Computed values

Al$_{3}$As$_{2}$P (space group Cmc2$_{1}$) / PBEsol / longitudinal wave velocity of the polycrystalline aggregate: 6.297 km/s / polycrystalline shear wave velocity: 3.486 km/s / Debye temperature derived from elastic moduli: 412.3 K
Cs$_{2}$SnBr$_{6}$ (space group Fm$\bar{3}$m), using the Cs$_{2}$SnI$_{6}$ cell parameters / MACE-MPA-0 (machine-learned potential) / longitudinal wave velocity of the polycrystalline aggregate: 1.179 km/s / polycrystalline shear wave velocity: 0.718 km/s / Debye temperature derived from elastic moduli: 64.84 K
rock salt PbSe / PET-MAD-S 1.6 (machine-learned potential) / longitudinal wave velocity of the polycrystalline aggregate: 3.090 km/s / polycrystalline shear wave velocity: 1.658 km/s / Debye temperature derived from elastic moduli: 178.1 K; vs expt.: longitudinal speed of sound = 3200 m/s (300 K, ultrasonic pulse-echo), transverse speed of sound = 1760 m/s (NaCl type), Debye temperature = 138 K (cubic, single crystal)
NaCl-type BaS / PET-OMat-S+D3(BJ) (machine-learned potential) / longitudinal wave velocity of the polycrystalline aggregate: 4.219 km/s / polycrystalline shear wave velocity: 2.412 km/s / Debye temperature derived from elastic moduli: 249.8 K
Mo / SevenNet-0 (machine-learned potential) / longitudinal wave velocity of the polycrystalline aggregate: 5.220 km/s / polycrystalline shear wave velocity: 1.263 km/s / Debye temperature derived from elastic moduli: 170.8 K; vs expt.: longitudinal speed of sound = 6250 m/s (298 K), transverse speed of sound = 3.35 km/s (polycrystal, 295 K), Debye temperature = 450 K (calorimetric, low-temperature limit)
SnTe (space group Pm$\bar{3}$m) / PBEsol / longitudinal wave velocity of the polycrystalline aggregate: 3.033 km/s / polycrystalline shear wave velocity: 1.301 km/s / Debye temperature derived from elastic moduli: 144.8 K; vs expt.: SnTe (Fm-3m): longitudinal speed of sound = 3250 m/s (ultrasonic pulse echo), transverse speed of sound = 1750 m/s (ultrasonic pulse echo); SnTe (cubic NaCl, Fm-3m): Debye temperature = 175 K (calorimetric, three-dimensional Debye fit, 50 K to room temperature)
ZnAg$_{3}$ (space group Pm$\bar{3}$m) / CHGNet 0.3.0 (machine-learned potential) / longitudinal wave velocity of the polycrystalline aggregate: 3.422 km/s / polycrystalline shear wave velocity: 1.268 km/s / Debye temperature derived from elastic moduli: 166.0 K
Pd$_{2}$Si (space group Fm$\bar{3}$m) / PET-OMat-S (machine-learned potential) / longitudinal wave velocity of the polycrystalline aggregate: 4.886 km/s / polycrystalline shear wave velocity: 2.026 km/s / Debye temperature derived from elastic moduli: 272.9 K; vs expt.: Pd2Si (P-62m): Debye temperature = 337 K (calorimetric, low-temperature specific heat)
Al3P2N (space group Cmc21) / PBEsol / longitudinal wave velocity of the polycrystalline aggregate: 8.440 km/s / polycrystalline shear wave velocity: 4.607 km/s / Debye temperature derived from elastic moduli: 603.0 K
B2 WMo / PET-OMat-S (machine-learned potential) / longitudinal wave velocity of the polycrystalline aggregate: 5.568 km/s / polycrystalline shear wave velocity: 3.032 km/s / Debye temperature derived from elastic moduli: 399.8 K
face-centered cubic Ru / GFN1-xTB (tight binding) / longitudinal wave velocity of the polycrystalline aggregate: 5.880 km/s / polycrystalline shear wave velocity: 3.535 km/s / Debye temperature derived from elastic moduli: 482.4 K; vs expt.: Ru (P63/mmc): longitudinal speed of sound = 6530 m/s; Ru (hcp, P63/mmc): transverse speed of sound = 3740 m/s; Ru (hexagonal, P63/mmc): Debye temperature = 600 K (approximate)
Lu$_{2}$Hf$_{2}$O$_{7}$ pyrochlore / PBEsol / longitudinal wave velocity of the polycrystalline aggregate: 5.624 km/s / polycrystalline shear wave velocity: 3.144 km/s / Debye temperature derived from elastic moduli: 448.9 K
cubic SnTiO$_{3}$ / MACE-MPA-0 (machine-learned potential) / longitudinal wave velocity of the polycrystalline aggregate: 7.082 km/s / polycrystalline shear wave velocity: 3.680 km/s / Debye temperature derived from elastic moduli: 531.7 K
zinc blende CdS (space group F$\bar{4}$3m) / PET-OMAD-S (machine-learned potential) / longitudinal wave velocity of the polycrystalline aggregate: 4.121 km/s / polycrystalline shear wave velocity: 1.855 km/s / Debye temperature derived from elastic moduli: 213.7 K; vs expt.: CdS (P63mc): longitudinal speed of sound = 4.5 km/s (300 K); CdS (wurtzite, P63mc): transverse speed of sound = 1.84 km/s, Debye temperature = 219 K (0 K)
Mn4N (space group Pm-3m) / PET-OMat-S (machine-learned potential) / longitudinal wave velocity of the polycrystalline aggregate: 6.941 km/s / polycrystalline shear wave velocity: 4.061 km/s / Debye temperature derived from elastic moduli: 611.8 K
Cs$_{4}$SeS$_{4}$ (space group P$\bar{4}$3m) / PET-MAD-S 1.6 (machine-learned potential) / longitudinal wave velocity of the polycrystalline aggregate: 2.646 km/s / polycrystalline shear wave velocity: 1.452 km/s / Debye temperature derived from elastic moduli: 143.6 K
AgCo (space group P$\bar{6}$m2) / PBEsol / longitudinal wave velocity of the polycrystalline aggregate: 4.768 km/s / polycrystalline shear wave velocity: 2.319 km/s / Debye temperature derived from elastic moduli: 323.7 K
Cd$_{3}$ZnSe$_{4}$ (space group P$\bar{4}$3m) / Stillinger-Weber (force field) / longitudinal wave velocity of the polycrystalline aggregate: 4.200 km/s / polycrystalline shear wave velocity: 2.366 km/s / Debye temperature derived from elastic moduli: 263.2 K
CuAu-ordered InGaSb$_{2}$ / LDA (remark: doubtful: the run may have ended in a false, metastable or unconverged electronic or spin state) / longitudinal wave velocity of the polycrystalline aggregate: 3.800 km/s / polycrystalline shear wave velocity: 2.050 km/s / Debye temperature derived from elastic moduli: 216.7 K
TiNiAl$_{2}$ (space group Fm$\bar{3}$m) / MACE-MPA-0 (machine-learned potential) / longitudinal wave velocity of the polycrystalline aggregate: 6.861 km/s / polycrystalline shear wave velocity: 3.478 km/s / Debye temperature derived from elastic moduli: 484.3 K
HfIr$_{2}$ (space group Fd$\bar{3}$m) / PET-OMat-S (machine-learned potential) / longitudinal wave velocity of the polycrystalline aggregate: 4.499 km/s / polycrystalline shear wave velocity: 2.252 km/s / Debye temperature derived from elastic moduli: 293.2 K
KRbCd$_{2}$F$_{6}$ (space group Fm$\bar{3}$m) / PBE / longitudinal wave velocity of the polycrystalline aggregate: 4.429 km/s / polycrystalline shear wave velocity: 2.278 km/s / Debye temperature derived from elastic moduli: 288.4 K
TiWCu$_{4}$ (space group F$\bar{4}$3m) / EAM (force field) / longitudinal wave velocity of the polycrystalline aggregate: 4.883 km/s / polycrystalline shear wave velocity: 2.554 km/s / Debye temperature derived from elastic moduli: 359.6 K
SrPbO$_{3}$ (space group Pm$\bar{3}$m) / r2SCAN / longitudinal wave velocity of the polycrystalline aggregate: 5.408 km/s / polycrystalline shear wave velocity: 3.014 km/s / Debye temperature derived from elastic moduli: 403.1 K